orthorhombic SiSe2 (Ibam): theory against experiment

Formation energy: calculated: PET-OMat-S+D3(BJ) (machine-learned potential) -0.38 eV/atom; DFT-PBE -0.459 eV/atom; DFT-r2SCAN -0.517 eV/atom; optB86b-vdW -0.377 eV/atom; DFT-HSE06 -0.539 eV/atom; PBE0 -0.542 eV/atom; PBE+D3 -0.386 eV/atom; r2SCAN+D4 -0.499 eV/atom; revPBE+D3 -0.365 eV/atom; vdW-DF2 -0.337 eV/atom; r2SCAN0 -0.579 eV/atom; DFT-PBEsol -0.407 eV/atom; DFT (LDA) -0.375 eV/atom; HSEsol -0.515 eV/atom | measured: -180 kJ/mol, or -0.61 eV/atom (formation enthalpy, 298 K, thermochemical tables)
Volume: calculated: MACE-MPA-0+D3(BJ) (machine-learned potential) 28.55 Å³/atom; DFT (LDA) 25.95 Å³/atom; vdW-DF-cx 27.27 Å³/atom; DFT-HSE06 35.55 Å³/atom; rev-vdW-DF2 27.67 Å³/atom; DFT-PBEsol 28.6 Å³/atom; rVV10 28.22 Å³/atom; CHGNet 0.3.0+D3(BJ) (machine-learned potential) 25.98 Å³/atom; DFT-PBE 36.88 Å³/atom; DFT-r2SCAN 30.57 Å³/atom; revPBE+D3 25.46 Å³/atom; BEEF-vdW 33.08 Å³/atom; PBE0 35.72 Å³/atom; r2SCAN0 30.61 Å³/atom | measured: 28.28 Å³/atom (diffraction); 28.25 Å³/atom (diffraction)
Density: calculated: rev-vdW-DF2 3.71 g/cm³; r2SCAN+D4 3.62 g/cm³; PBE+D3(BJ) 3.806 g/cm³; r2SCAN+D3(BJ) 3.681 g/cm³; r2SCAN+rVV10 3.68 g/cm³ | measured: 3.65 g/cm³
Highest zone-center phonon (calculated without LO-TO splitting): calculated: DFT (LDA) 502.6 cm⁻¹; CHGNet 0.3.0+D3(BJ) (machine-learned potential) 427.1 cm⁻¹; r2SCAN+rVV10 505 cm⁻¹; PET-OMat-S+D3(BJ) (machine-learned potential) 489.1 cm⁻¹; MACE-MPA-0+D3(BJ) (machine-learned potential) 451.2 cm⁻¹; rev-vdW-DF2 483.9 cm⁻¹; r2SCAN+D3(BJ) 507.8 cm⁻¹; PET-MAD-S 1.6+D3(BJ) (machine-learned potential) 510.1 cm⁻¹; PBE+D3(BJ) 492.4 cm⁻¹ | measured: 515 cm⁻¹ (bulk chain structure of edge-sharing tetrahedra, Raman)